Calculated properties

MnS2 [Fd-3m] / PET-OMat-S (machine-learned potential) / G_Hill 27.52 GPa / aggregate Young's modulus Y (VRH) 68.98 GPa / elastic constant C11 77.68 GPa / elastic constant C12 31.01 GPa / elastic constant C44 30.73 GPa
PtCo3Si4 [#38] / MACE-MPA-0 (machine-learned potential) / G_Hill 65.53 GPa / aggregate Young's modulus Y (VRH) 173.6 GPa / ν (Hill average) 0.325 / longitudinal sound speed in the polycrystalline material 5.489 km/s / vt (polycrystal) 2.797 km/s / ΘD (elastic) 407.6 K
L12 NbCo3 [#221] / PET-OMat-S (machine-learned potential) / G_Hill 109.0 GPa / aggregate Young's modulus Y (VRH) 276.7 GPa / elastic constant C11 291.5 GPa / elastic constant C12 153.8 GPa / elastic constant C44 148.4 GPa / ν (Hill average) 0.269
CsKNiF6 [#216] / MACE-MPA-0 (machine-learned potential) / G_Hill 10.74 GPa / aggregate Young's modulus Y (VRH) 28.19 GPa / elastic constant C11 38.28 GPa / elastic constant C12 18.42 GPa / elastic constant C44 11.31 GPa
mercury sulfide [#216], in the HgSe lattice / MACE-MPA-0 (machine-learned potential) / G_Hill 16.65 GPa / aggregate Young's modulus Y (VRH) 41.10 GPa / elastic constant C11 41.06 GPa / elastic constant C12 18.10 GPa / elastic constant C44 21.37 GPa / ν (Hill average) 0.234 [expt.: unstrained HgS (cubic, F-43m): C11 81.3 GPa; unstrained HgS (β, F-43m): C12 62.2 GPa (300 K), C44 26.4 GPa (300 K)]
Y3Al4N7 [#12] / PET-OMat-S (machine-learned potential) / G_Hill 95.53 GPa / aggregate Young's modulus Y (VRH) 236.8 GPa / ν (Hill average) 0.239 / longitudinal sound speed in the polycrystalline material 7.583 km/s / vt (polycrystal) 4.440 km/s / ΘD (elastic) 648.0 K
CdCoO2 [#115] / PET-OMat-S (machine-learned potential) (remark: not the ground state) / G_Hill 23.70 GPa / aggregate Young's modulus Y (VRH) 66.28 GPa / elastic constant C11 158.8 GPa / elastic constant C12 71.11 GPa / elastic constant C13 99.94 GPa / elastic constant C33 119.8 GPa
rock-salt magnesium oxide / PET-OMAD-S (machine-learned potential) / G_Hill 126.8 GPa / aggregate Young's modulus Y (VRH) 302.3 GPa / elastic constant C11 296.0 GPa / elastic constant C12 97.24 GPa / elastic constant C44 149.3 GPa [expt.: shear modulus 130.8 GPa, Young's modulus 310 GPa (NaCl type, polycrystal), C11 286 GPa (single crystal, 293 K, ultrasonic), C12 95.36 GPa (single crystal, 298 K), C44 155 GPa (cubic, single crystal, 298 K)]
GeSi11C2 [#160] / PET-OMat-S (machine-learned potential) / G_Hill 57.83 GPa / aggregate Young's modulus Y (VRH) 143.9 GPa / elastic constant C11 159.3 GPa / elastic constant C12 50.68 GPa / elastic constant C13 51.71 GPa / elastic constant C33 227.0 GPa
FeCo3PtNi3 [#99] / PET-OMat-S (machine-learned potential) / G_Hill 90.57 GPa / aggregate Young's modulus Y (VRH) 228.0 GPa / elastic constant C11 229.7 GPa / elastic constant C12 122.2 GPa / elastic constant C13 122.1 GPa / elastic constant C33 224.7 GPa
BaSrHfGeO6 [#216] / MACE-MPA-0 (machine-learned potential) / G_Hill 98.76 GPa / aggregate Young's modulus Y (VRH) 245.6 GPa / elastic constant C11 276.5 GPa / elastic constant C12 100.8 GPa / elastic constant C44 106.8 GPa / ν (Hill average) 0.243
ZnIn2TiN4 [P-6m2] / PET-OMat-S (machine-learned potential) / G_Hill 49.23 GPa / aggregate Young's modulus Y (VRH) 131.6 GPa / elastic constant C11 230.9 GPa / elastic constant C12 160.7 GPa / elastic constant C13 72.75 GPa / elastic constant C33 178.6 GPa
In2CuSn [P4/mmm] / PET-OMat-S (machine-learned potential) / G_Hill 8.92 GPa / aggregate Young's modulus Y (VRH) 25.26 GPa / elastic constant C11 72.74 GPa / elastic constant C12 31.01 GPa / elastic constant C13 45.23 GPa / elastic constant C33 66.16 GPa
Mg3ZnO4 [#123] / MACE-MPA-0 (machine-learned potential) / G_Hill 97.55 GPa / aggregate Young's modulus Y (VRH) 241.7 GPa / E − E(Cmmm) 4.56 meV per atom
gallium phosphide [#216], in the InP lattice / RPBE / G_Hill 30.83 GPa / aggregate Young's modulus Y (VRH) 57.09 GPa / elastic constant C11 55.60 GPa / elastic constant C12 -2.95 GPa / elastic constant C44 31.92 GPa / ν (Hill average) -0.074 [expt.: unstrained GaP (zincblende, F-43m): shear modulus 58 GPa (isotropic polycrystal average), Young's modulus 142.9 GPa (isotropic polycrystal average), Poisson's ratio 0.307]
rock-salt SnTe [Fm-3m] / DFT-r2SCAN / G_Hill 30.85 GPa / aggregate Young's modulus Y (VRH) 75.10 GPa / elastic constant C11 126.5 GPa / elastic constant C12 3.16 GPa / elastic constant C44 18.64 GPa / ν (Hill average) 0.217 [expt.: shear modulus 20.8 GPa (isotropic average of measured elastic constants), Young's modulus 51.2 GPa (ultrasonic pulse echo), C11 109.3 GPa (298 K), C12 2.1 GPa (298 K), C44 11.72 GPa (298 K), Poisson's ratio 0.267 (isotropic average of measured elastic constants)]
Ba3SeTe2 [#187] / PET-OMat-S (machine-learned potential) / G_Hill 15.90 GPa / aggregate Young's modulus Y (VRH) 40.42 GPa / elastic constant C11 47.48 GPa / elastic constant C12 20.49 GPa / elastic constant C13 17.33 GPa / elastic constant C33 60.69 GPa
Be3ZnS2Se2 [P3m1] / MACE-MPA-0 (machine-learned potential) / G_Hill 42.62 GPa / aggregate Young's modulus Y (VRH) 108.6 GPa / elastic constant C11 136.2 GPa / elastic constant C12 53.52 GPa / elastic constant C13 42.05 GPa / elastic constant C33 176.7 GPa
Hf2Ti2CN3 [#166] / SevenNet-l3i5 (machine-learned potential) / G_Hill 143.9 GPa / aggregate Young's modulus Y (VRH) 363.3 GPa / elastic constant C11 434.0 GPa / elastic constant C12 161.5 GPa / elastic constant C13 168.3 GPa / elastic constant C33 426.6 GPa
B3PAsSb [#156] / PET-OMAD-S (machine-learned potential) / G_Hill 93.97 GPa / aggregate Young's modulus Y (VRH) 227.4 GPa / elastic constant C11 263.5 GPa / elastic constant C12 66.94 GPa / elastic constant C13 55.58 GPa / elastic constant C33 292.2 GPa
ZrSiC2 [P-4m2] / SevenNet-0 (machine-learned potential) (remark: doubtful: it relaxed to a cell whose proportions differ from the given one's by over 8%) / G_Hill 46.29 GPa / aggregate Young's modulus Y (VRH) 124.0 GPa / elastic constant C11 300.9 GPa / elastic constant C12 112.4 GPa / elastic constant C13 122.3 GPa / elastic constant C33 104.3 GPa
Ag3Se2 [#113] / PET-OMat-S (machine-learned potential) / G_Hill 10.43 GPa / aggregate Young's modulus Y (VRH) 29.38 GPa / elastic constant C11 67.87 GPa / elastic constant C12 40.17 GPa / elastic constant C13 47.82 GPa / elastic constant C33 73.27 GPa
Na6Se2O8FCl [#225] / DFT-PBEsol / G_Hill 23.42 GPa / aggregate Young's modulus Y (VRH) 58.77 GPa / elastic constant C11 67.08 GPa / elastic constant C12 26.28 GPa / elastic constant C44 25.69 GPa
wurtzite aluminum antimonide / DFT-PBE / G_Hill 28.36 GPa / aggregate Young's modulus Y (VRH) 71.39 GPa / elastic constant C11 91.18 GPa / elastic constant C12 32.70 GPa / elastic constant C13 22.91 GPa [expt.: AlSb (zincblende, F-43m): shear modulus 31.1 GPa (isotropic polycrystal average), Young's modulus 79.4 GPa (isotropic polycrystal average)]
Cs4SnS4 [#215] / PET-MAD-S 1.6 (machine-learned potential) / G_Hill 8.94 GPa / aggregate Young's modulus Y (VRH) 22.35 GPa / elastic constant C11 29.03 GPa / elastic constant C12 7.86 GPa / elastic constant C44 7.98 GPa
Hf2Ti3NbN6 [#12] / PET-MAD-S 1.6 (machine-learned potential) / G_Hill 135.2 GPa / aggregate Young's modulus Y (VRH) 341.8 GPa / ν (Hill average) 0.263 / longitudinal sound speed in the polycrystalline material 6.867 km/s / vt (polycrystal) 3.892 km/s / ΘD (elastic) 588.4 K
Cr3Fe3Ge2 [#38] / SevenNet-l3i5 (machine-learned potential) / G_Hill 40.19 GPa / aggregate Young's modulus Y (VRH) 112.4 GPa
Cs2TaNbO6 [P4/mmm] / MACE-MPA-0 (machine-learned potential) / G_Hill 106.1 GPa / aggregate Young's modulus Y (VRH) 262.5 GPa / elastic constant C11 309.5 GPa / elastic constant C12 94.59 GPa / elastic constant C13 94.59 GPa / elastic constant C33 309.9 GPa
FeSi-type ruthenium monosilicide / PET-OMat-S (machine-learned potential) / G_Hill 86.80 GPa / aggregate Young's modulus Y (VRH) 226.2 GPa / elastic constant C11 260.1 GPa / elastic constant C12 157.4 GPa / elastic constant C44 123.3 GPa / ν (Hill average) 0.303
cubic lead titanate [#221], relaxed from Pmmm / MACE-MPA-0 (machine-learned potential) / G_Hill 89.15 GPa / aggregate Young's modulus Y (VRH) 228.8 GPa / E − E(P4mm) 47.40 meV per atom / ν (Hill average) 0.283 / longitudinal sound speed in the polycrystalline material 6.067 km/s / vt (polycrystal) 3.336 km/s [expt.: PbTiO3 (P4mm): Young's modulus 81 GPa (298 K); PbTiO3 (tetragonal perovskite, P4mm): Poisson's ratio 0.2]
Tl2ClBr [P4/mmm] / SevenNet-0 (machine-learned potential) / G_Hill 6.21 GPa / aggregate Young's modulus Y (VRH) 16.72 GPa / elastic constant C11 25.79 GPa / elastic constant C12 17.69 GPa / elastic constant C13 10.65 GPa / elastic constant C33 33.91 GPa
beta-LiPb [#221] / PET-MAD-S 1.6 (machine-learned potential) / G_Hill 10.25 GPa / aggregate Young's modulus Y (VRH) 28.05 GPa / elastic constant C11 47.29 GPa / elastic constant C12 29.61 GPa / elastic constant C44 11.31 GPa / ν (Hill average) 0.368